First-principles data

compound & symmetry & case & functional & remark & result & measured \\
\hline
In$_{2}$Ga$_{4}$P$_{5}$Sb & Cm & neutral In vacancy (VIn) (next to 4 P), 36-atom host supercell & r2SCAN0 & doubtful: the k-mesh, or the interpolation on it, may be too coarse & calculated max. energy gap near E$_{F}$ 0.982 eV & - \\
2H β-CuCNS & - & - & OFR2 & - & calculated max. energy gap near E$_{F}$ 2.053 eV; calculated ε(lowest unoccupied) − ε(highest occupied) 2.053 eV & band gap = 3.6 eV \\
Tl$_{2}$InBiBr$_{6}$ & R3 & - & HSE06 & - & calculated max. energy gap near E$_{F}$ 1.863 eV; calculated ε(lowest unoccupied) − ε(highest occupied) 1.863 eV & - \\
GaAl$_{3}$B$_{4}$CN$_{7}$ & P1 & two dopants in close proximity & HSE06 & doubtful: the cells may differ in a second way, such as a distortion that only some of them made, so their differences needn't come from the stated change & calculated max. energy gap near E$_{F}$ 3.814 eV; calculated ε(lowest unoccupied) − ε(highest occupied) 3.814 eV & - \\
Ca$_{2}$CdSbBi & Cmc2$_{1}$ & neutral Cd vacancy (VCd), 30-atom host supercell & r²SCAN & - & calculated max. energy gap near E$_{F}$ 0.400 eV; calculated ε(lowest unoccupied) − ε(highest occupied) 0.000 eV & - \\
Zn$_{8}$SSe$_{7}$ & P3m1 & neutral Se vacancy (VSe) (site 7 of 7), 48-atom host supercell & DD-RSH-CAM & - & calculated max. energy gap near E$_{F}$ 2.974 eV; calculated ε(lowest unoccupied) − ε(highest occupied) 2.974 eV & - \\
SnWO5 & C2 & Bi substituting for Sn, 1 in 4 & r²SCAN & - & calculated max. energy gap near E$_{F}$ 0.847 eV; calculated ε(lowest unoccupied) − ε(highest occupied) 0.000 eV & - \\
YBO2Se & Cmc21 & S substituting for O (next to 2 B), 1 in 12 & DD-r2SCANH & - & calculated max. energy gap near E$_{F}$ 4.176 eV; calculated ε(lowest unoccupied) − ε(highest occupied) 4.176 eV & undoped YBO2Se (Cmc21): band gap = 3.45 eV (optical) \\
MgV$_{2}$O$_{2}$F$_{8}$ & - & neutral F vacancy (Vac$_\text{F}$) (site 2 of 3) in a sheet, 26-atom host supercell & r²SCAN & - & calculated max. energy gap near E$_{F}$ 3.013 eV; calculated ε(lowest unoccupied) − ε(highest occupied) 0.092 eV & - \\
delafossite copper aluminum dioxide & R-3m & Fe replacing Cu (FeCu), doped with 25% iron & HSE06 & doubtful: the run may have ended in a false, metastable or unconverged electronic or spin state & calculated max. energy gap near E$_{F}$ 0.725 eV; calculated ε(lowest unoccupied) − ε(highest occupied) 0.725 eV; largest atomic spin magnetic moment 2.458 Bohr magnetons & - \\
BaBOF3 & P21/c & Ni substituting for B, 1 in 8 & HSE06 & - & calculated max. energy gap near E$_{F}$ 3.722 eV; calculated ε(lowest unoccupied) − ε(highest occupied) 3.592 eV; total magnetic moment per cell 3 Bohr magnetons; largest atomic spin magnetic moment 2.080 Bohr magnetons & - \\
Zn$_{4}$SeTe$_{3}$ & P-43m & Al replacing Zn (AlZn), 1 out of 16 & HSE06 & - & calculated max. energy gap near E$_{F}$ 1.882 eV; calculated ε(lowest unoccupied) − ε(highest occupied) 0.000 eV & - \\
Cd$_{5}$ZnSe$_{6}$ & P3m1 & neutral Se vacancy (VSe) (site 6 of 6), 36-atom host supercell & HSE06 & - & calculated max. energy gap near E$_{F}$ 1.457 eV; calculated ε(lowest unoccupied) − ε(highest occupied) 1.457 eV & - \\
rhombohedral Ba$_{2}$BiTaO$_{6}$ & - & vanadium replacing Bi, 1 out of 4 & LC-ωPBE & doubtful & calculated max. energy gap near E$_{F}$ 7.235 eV & Ba2BiTaO6 (R-3): band gap = 3.2 eV (film, 40 nm, optical absorption) \\
indium(II) sulfide & Pnnm & - & PBEsol & doubtful: it relaxed to a cell whose proportions differ from the given one's by over 8% & calculated max. energy gap near E$_{F}$ 0.792 eV; calculated ε(lowest unoccupied) − ε(highest occupied) 0.792 eV & band gap = 1.9 eV (single crystal, 300 K, optical measurements) \\
Al8N7P & Cm & Se substituting for N (site 1 of 7), 1 in 14 & HSE06 & - & calculated max. energy gap near E$_{F}$ 0.424 eV; calculated ε(lowest unoccupied) − ε(highest occupied) 0.000 eV & - \\